Formula, Space group, System, Theory, Remark, V/N [Å³ per atom], experiment
PbSnSTe, R3m, at p = 0.5 GPa, DFT-PBE, -, 29.6, -
zinc blende scandium(III) nitride, F-43m, -, DFT-PBE, -, 14.7, ScN (Fm-3m): volume 11.39 Å³/atom (diffraction)
Li8PtO6, R-3, at 2.5 GPa, DFT-r2SCAN, -, 8.2, -
TaWMoP3, P-6m2, "ordering with P-6m2 symmetry, 0% of pairs unlike", DFT-r2SCAN, -, 14.9, -
Ca2ZnBi2, Ibam, -, PET-OMat-S (machine-learned potential), -, 30.7, -
NaBi, P4/mmm, -, PBE+D3, -, 27.7, -
MgS2, C2/m, -, MACE-MPA-0 (machine-learned potential), -, 20.6, -
rock-salt SiC, Fm-3m, -, DFT-r2SCAN, -, 8.2, "SiC (51-layer polytype, R3m): volume 10.34 Å³/atom (diffraction)"
ScAlN2, R-3m, -, DFT (LDA), -, 9.5, -
MoReS4, P-6m2, -, rev-vdW-DF2, -, 17.6, -
vanadium monophosphide (VP), Fm-3m, -, RPBE, doubtful, 14.2, VP (P63/mmc): volume 13.62 Å³/atom (diffraction)
CeTi2Sn2Sb, P4mm, -, MACE-MPA-0 (machine-learned potential), -, 25.5, -
NbWS2Se2, P-6m2, uniaxially strained by +3% along [0001], GFN1-xTB (tight binding), -, 17.8, -
Ta3VO10, Pm, -, PBEsol+U, -, 13.2, -
tetragonal hafnium(IV) oxide, -, -, DFT-r2SCAN, -, 10.9, HfO2 (P21/c): volume 11.53 Å³/atom (diffraction)
calcite-type aluminium orthoborate, R-3c, -, PET-OMAD-S (machine-learned potential), -, 7.9, volume 7.91 Å³/atom (diffraction)
TaNbCN, P3m1, +2.4% biaxial strain in the (0001) plane, PET-OMAD-S (machine-learned potential), doubtful: it relaxed to a cell whose proportions differ from the given one's by over 8%, 13.5, -
Zr3CrCo8, R3m, -, DFT-PBE, -, 13.3, -
AlBN2, P3m1, -, PBE+D3(BJ), -, 12.1, -
CoNi2Cu3, Pmmm, uniaxially strained by -1% along [010], DFT-PBE, -, 11.4, -
Ga2TeSe, P-6m2, uniaxially strained by -3% along [1-100], PBE+D3(BJ), -, 26.8, -
Sn3SiO8, R-3, "biaxial ε∥ = +0.5%, (0001) plane", DFT-PBEsol, -, 10.2, -
Ru3Rh, Pm-3m, +3% biaxial strain in the (110) plane, DFT-PBE, -, 14.5, -
TiCo6Ge6, P6/mmm, "biaxial ε∥ = +2%, (11-20) plane", MACE-MPA-0 (machine-learned potential), -, 13.5, -